Calculated properties

Compound	Symmetry	Case	Method	Remark	Result	experiment
RuCuAl4	Cmmm	-0.5% biaxial strain in the (100) plane	LAK	-	average DOS within approximately ±0.2 eV of the Fermi level 0.289 states/eV per atom	-
ilmenite CdSnO3	R-3	+3% uniaxial strain along [0001], other dimensions held	LDA	-	calculated lowest direct band-gap energy E$_{dir}$ 1.161 eV	unstrained CdSnO3 (ilmenite, R-3): band gap = 3.07 eV
Cd$_{7}$HgS$_{6}$Se$_{2}$	Cm	-	SevenNet-l3i5+D3(BJ) (machine-learned potential)	without LO-TO splitting	highest optical phonon frequency at Γ 278 cm^-1	-
Ru2ClBr5	Amm2	uniaxial [100] strain of -1.5%, laterally clamped	PBE+D3(BJ)	-	average distance from each atom to its closest neighbor 2.446 Å; shortest center-to-vertex distance in the Br coordination polyhedron 2.483 Å; maximum first-shell bond length around bromine 2.496 Å	-
Pb$_{5}$C$_{3}$Ge$_{2}$	P3m1	-	PET-MAD-S 1.6 (machine-learned potential)	-	V/N 23.9 Å³/atom	-
ordered Mg$_{0.75}$Zn$_{0.25}$O	R$\bar{3}$m	-	r2SCANh	-	calculated lowest direct band-gap energy E$_{dir}$ 4.788 eV	-
GaTa$_{2}$Sc$_{2}$As	F222	-0.8% isotropic strain within the (010) plane	GGA-PBE	-	maximum first-shell bond length around arsenic 2.779 Å; (010) out-of-plane strain 0.579 %	-
WVN$_{2}$	Pmm2	-	r²SCAN	-	V/N 9.4 Å³/atom	-
zinc-blende ZnTe	-	+2.4% isotropic strain within the (001) plane	PBE0@PBE	-	calculated energy band gap 2.66 eV	unstrained ZnTe (cubic, F-43m): band gap = 2.25 eV (300 K)
wurtzite indium phosphide	P6$_{3}$mc	+2% uniaxial deformation along [0001]	GFN1-xTB (tight binding)	-	strain energy 3.271 meV atom⁻¹; applied uniaxial stress (σ > 0 for tension) 2.009 GPa	-
corundum V2O3	R-3c	-	rSCAN	-	calculated energy band gap 0.00 eV	V2O3 (C2/c): band gap = 0.6 eV (at an unstated temperature)
D03 W$_{3}$Ta	-	-	LAK	-	V/N 16.7 Å³/atom	-
cubic nickel rhodite	-	-	r²SCAN	not the ground state; doubtful	enthalpy of formation -0.90 eV atom⁻¹	-
ZrHfGe$_{2}$O$_{8}$	P2	-1% isotropic strain within the (100) plane	r²SCAN	-	unit-cell edge length a 5.459 Å; b lattice parameter 5.393 Å; lattice parameter c 5.566 Å; density 6.218 g/cc; average distance from each atom to its closest neighbor 1.903 Å; shortest center-to-vertex distance in the Hf coordination polyhedron 2.028 Å	-
Co$_{3}$Sr$_{2}$BaO$_{6}$	C2	-	revPBE	-	net magnetization 0.75 μB per atom	-
spinel tricobalt tetrasulfide	-	+1.6% uniaxial deformation along [001]	PET-MAD-S 1.6 (machine-learned potential)	-	strain energy 2.182 meV atom⁻¹; applied uniaxial stress (σ > 0 for tension) 3.018 GPa	-
Co$_{2}$Hf$_{3}$Si$_{3}$	Cmcm	-	GGA-PBE	-	enthalpy of formation -0.84 eV atom⁻¹	-
Zr$_{2}$SrBaO$_{6}$	P4/mmm	+2.4% isotropic strain within the (001) plane	GGA-PBEsol	-	V/N 14.9 Å³/atom	-
ZnNaAs	P4/nmm	-	HSE06@PBE	-	calculated lowest direct band-gap energy E$_{dir}$ 1.201 eV	-
ordered Ga$_{1.5}$Al$_{0.5}$O$_{3}$	Cm	pressurized to 10 GPa	GGA-PBE	-	calculated lowest direct band-gap energy E$_{dir}$ 2.915 eV	Ga1.5Al0.5O3 (alloy, monoclinic beta, C2/m): band gap = 5.15 eV (film, XPS energy loss onset)
WTiMo2Te8	Pmm2	-	rev-vdW-DF2	-	unit-cell edge length a 3.569 Å; b lattice parameter 13.82 Å; lattice parameter c 6.216 Å; density 7.826 g/cc; average distance from each atom to its closest neighbor 2.739 Å	-
AlInO$_{3}$	R32	+0.8% isotropic strain within the (11$\bar{2}$0) plane	GGA-PBEsol	-	calculated energy band gap 2.40 eV	-
Ir$_{3}$CoZr$_{4}$Sb$_{4}$	P$\bar{4}$3m	-	GGA-PBEsol	doubtful	mean high-frequency relative permittivity 16.57; isotropically averaged refractive index n(λ → ∞) 4.071	-
layered α-lithium aluminum oxide	-	-	GGA-PBEsol	-	unit-cell edge length a 2.803 Å; lattice parameter c 14.19 Å; density 3.401 g/cc; average distance from each atom to its closest neighbor 1.962 Å; shortest center-to-vertex distance in the Li coordination polyhedron 2.102 Å; maximum first-shell bond length around lithium 2.102 Å	a = 2.801, c = 14.214 Å (α, NaHF2 type), density = 3.401 g/cm³ (α)
SnCaO$_{2}$	P4mm	-	rev-vdW-DF2	-	V/N 17.5 Å³/atom	-
SnSi$_{2}$Ge$_{3}$	C222	-2% isotropic strain within the (001) plane	HSE06@PBE	-	calculated energy band gap 0.63 eV	-
Pb2ZrNbO6	P4/mmm	-	PW91	-	calculated energy band gap 0.00 eV	-
TiPbO$_{2}$S	P4mm	-	PW91	doubtful	conduction-band effective mass 0.89 m0	-
Bi$_{2}$LaLi$_{3}$	P$\bar{3}$m1	-1% isotropic strain within the (0001) plane	RPBE	-	calculated energy band gap 0.22 eV	-
CoSe (cobalt(II) selenide)	P6$_{3}$/mmc	-	GGA-PBEsol	-	V/N 14.0 Å³/atom	volume = 15.12 Å³/atom (diffraction)
AlGa$_{2}$N$_{3}$	P3m1	-	GW (G0W0 from PBE)	-	calculated energy band gap 3.38 eV	AlGa2N3 (alloy, P63mc): band gap = 4.09 eV (film, photoluminescence peak)
vacancy-ordered double perovskite cesium chloroplatinate	-	-	GGA-PBEsol	without LO-TO splitting	highest optical phonon frequency at Γ 334 cm^-1	highest zone-centre phonon = 338.9 cm⁻¹ (low-temperature Raman)